Simulation summary

compound  space group  system  functional  volume [A^3/atom]  experiment
Al₂BaO₆Zr  R32  -  rigid-ion Morse (force field)  10.9  -
perovskite LaO₃V  Pnma  no spin  DFT (PBE)  11.9  LaO3V (Pnma): volume = 12.08 Å³/atom (diffraction)
AsNb₄P₅Ta₂  Cm  +2% uniaxial strain along [010]  r2SCAN meta-GGA  16.3  -
moganite (O₂Si)  -  -  r2SCAN meta-GGA  12.6  volume = 12.67 Å³/atom (298 K, diffraction)